Simulation summary

At the rev-vdW-DF2 level, Sn2SH2 [C2/m, #12] shows an enthalpy of formation of -0.04 eV/atom.
At the PET-OMat-S (machine-learned potential) level, full-Heusler MnCo2Si shows an enthalpy of formation of -0.45 eV/atom. When it is measured, the formation enthalpy is -169.6 kJ/mol (powder, 298 K, high-temperature direct synthesis calorimetry).
At the SCAN level, Al6AsSb5 [Cm, #8] (remark: doubtful: it includes the strain energy of another functional's geometry) shows an enthalpy of formation of -0.26 eV/atom.
At the GGA-PBEsol level, Pt4Ni4Ge3Ti5 [Pm, #6] shows an enthalpy of formation of -0.63 eV/atom.
At the rSCAN level, NbBiNaKO6 [Pmmm, #47] (remark: doubtful: it includes the strain energy of another functional's geometry) shows an enthalpy of formation of -1.92 eV/atom.
According to PET-MAD-S 1.6 (machine-learned potential), Al2In [Cmcm, #63] has an enthalpy of formation of 0.13 eV/atom.
At the GGA-PBE level, RhCr2Ti5 [I4/mcm, #140] shows an enthalpy of formation of -0.04 eV/atom.
According to GGA-PBEsol, Pb2SnTiO6 [P4mm] (started as Cm) has an enthalpy of formation of -1.91 eV/atom.